Simulation summary

With DFT (r2SCAN), we obtain for CeEuOS₂ (P4/nmm) a volume of 21.6 Å³ per atom.
With r²SCAN+rVV10, we obtain for Cs₂VSeS₂ (C2/m) a volume of 33.9 Å³ per atom.
Calculations on CsHfSe₂F (P2₁/m) with r²SCAN+rVV10 yield a volume of 27.9 Å³ per atom.
With r²SCAN+rVV10, we obtain for TlSeO2F (P21/m) a volume of 18.8 Å³ per atom.
Calculations on Sc₃CuGa₃Ge₂ (P6̄2m) with DFT (r2SCAN) yield a volume of 17.1 Å³ per atom.
With DFT (r2SCAN), we obtain for NiGe₄ (I4/mmm) a volume of 17.1 Å³ per atom.
Experiment gives La5Sn3Cl (P63/mcm) a volume of 30.57 Å³/atom (diffraction). Calculations on La₅Sn₃Cl (P6₃/mcm) with DFT (r2SCAN) yield a volume of 31.3 Å³ per atom.
Calculations on NiPdPtAl (I4̄m2) with DFT (r2SCAN) yield a volume of 13.5 Å³ per atom.
Calculations on CaMoSiO₅ (C2/c) with r²SCAN+U yield a volume of 12.2 Å³ per atom.
Calculations on sulvanite-type Cu3TaSe4 (P-43m) with DFT (r2SCAN) yield a volume of 22.8 Å³ per atom.
Calculations on Hf₆CrRu₅ (Immm) with DFT (r2SCAN) yield a volume of 16.9 Å³ per atom.
With DFT (r2SCAN), we obtain for Ag₂Mn₂InS₆ (C2/m) a volume of 19.3 Å³ per atom.